| crystal | symmetry | theory | result | observed |
|---|---|---|---|---|
| ZnBaOS | Cmcm | r2SCAN + SOC | r²SCAN energy gap with spin-orbit interaction 2.68 eV | optical gap 3.9 eV (give or take 0.3, at an unstated temperature, by diffuse-reflectance spectroscopy) |
| TcBi₃O₇ | P2₁ | r²SCAN | density of states at the Fermi level 0.21 per eV per atom | - |
| Ca3EuMn2O8 | P4mm | r2SCAN+U | Drude plasma frequency 2.50 eV; RMS Fermi velocity 2.24 ×10⁵ m/s; product of resistivity and mean free path 42.7 ×10⁻¹⁶ Ω m²; minimum plasma energy ħω_p 0.03 eV; ω_p,max 3.06 eV; ρλ product along the best axis 28.5 ×10⁻¹⁶ Ω m² | - |
| Sr2MgAsP | Cmc21 | r2SCAN+rVV10 | m_e* 0.39 mₑ | - |
| Mg₂YLa₂ | Cmmm | r²SCAN | V/N 30.8 Å3/atom | - |
| Sr4Cu2O7 | P21/c | GW (G0W0@r2SCAN) | calculated minimum direct energy gap 2.13 eV; quasiparticle weight at the valence band maximum 0.67; quasiparticle weight at the conduction band minimum 0.66; calculated electronic band gap E_g with SOC included 1.99 eV; calculated SOC-corrected minimum direct gap 2.13 eV | - |
| ZnRb₂Cl₂F₂ | I4/mmm | r²SCAN | 2p orbital population per F atom (occupied states) 5.8; centroid of the occupied F 2p PDOS (E_VBM = 0) -1.78 eV | - |
| RbTl2PaF8 | I-4m2 | r2SCAN + SOC | hole-band spin splitting 5 meV; SOC-induced conduction-band spin splitting 0.00 meV | - |
| Ni3Rh2Ir2 | C2/m | r²SCAN | B_0 266 GPa | - |
| C₁₂H₁₃CdNO₆S₂ | P2₁ | r2SCAN+rVV10 | elastic modulus c46 -1.9 GPa | - |
| Cd(CH₄N₂S)₂(SCN)₂·2H₂O | P1̄ | r2SCAN+rVV10 | calculated bandgap 3.94 eV | - |
| Ga₃InAg₄Ca₂ | P4̄m2 | r²SCAN | reflectivity for light of wavelength 450 nm 59 %; reflectivity for light of wavelength 550 nm 76 %; reflectivity for light of wavelength 633 nm 77 %; reflectivity for light of wavelength 650 nm 76 % | - |
| HfZrAs2Te2 | Imm2 | r²SCAN | imaginary part of the interband dielectric function at 3 eV 14; imaginary part of the interband dielectric function at 5 eV 12 | - |
| WPdRb₂S₄ | Fddd | r2SCAN+rVV10 | sulfur electric field gradient (V_zz) -4.23 ×10²¹ V/m²; EFG asymmetry (S) 0.71; absolute value of eQV_zz/h at the sulfur nucleus 7.09 MHz; highest pure quadrupole resonance frequency of sulfur 3.84 MHz | - |
| Al₅AgLa | P4/mmm | r²SCAN | shear modulus 43.9 GPa; Young modulus 109 GPa; lateral contraction ratio ν 0.24; calculated density 4.44 g/cm³; incompressibility K 70.5 GPa; universal anisotropy index A^U 0.25 | - |
| Cu₂KIBr₂ | P2₁/m | r2SCAN+rVV10 | average Bader volume of K 22.1 Å³; average Bader volume of Cu 13.6 Å³; average Bader volume of I 43.0 Å³; average Bader volume of Br 35.2 Å³ | - |
| RhBaAsO₆ | P312 | r²SCAN | barium electric field gradient (V_zz) -13.0 ×10²¹ V/m²; EFG asymmetry (Ba) 0.01; absolute value of eQV_zz/h at the barium nucleus 74.1 MHz; highest pure quadrupole resonance frequency of barium 37.1 MHz; rhodium electric field gradient (V_zz) -18.0 ×10²¹ V/m²; EFG asymmetry (Rh) 0.03 | - |
| MoTiB₂ | Pmc2₁ | r²SCAN | bare intraband plasma frequency ħω_p 2.89 eV; minimum principal-axis bare plasma energy ħω_p,min 2.62 eV; lowest-energy plasmon 22.86 eV; solar absorptance α_s (opaque) 44 %; T_vis of a 10 nm film 21 %; spectral width of the indefinite-permittivity range 0.00 eV | - |
| IrCo₅Hf₆ | Immm | r²SCAN | saturation magnetization 0.34 T; degree of spin polarisation at the Fermi energy 62 % | - |
| ZnCa₂AsP | Cmc2₁ | r²SCAN | elastic modulus c11 134 GPa; elastic modulus c12 37.9 GPa; elastic modulus c13 30.8 GPa; elastic modulus c22 94.9 GPa; elastic modulus c23 39.1 GPa; elastic modulus c33 64.1 GPa | - |
| ErNi2B2 | C2/c | r²SCAN | real part of the dielectric constant at a wavelength of 633 nm -1.3; imaginary permittivity ε″ at 633 nm 15 | - |
| ZnLa₅Te₄ | I4/m | r2SCAN+rVV10 | V/N 33.1 Å3/atom | - |
| YNaP₂S₆ | P1̄ | HSE06 | calculated minimum direct energy gap 3.61 eV; calculated electronic band gap E_g with SOC included 3.57 eV | - |
| MgAgKCl₄ | P2₁/m | r2SCAN+rVV10 | ΔE(VB1–VB2) 0.06 eV | - |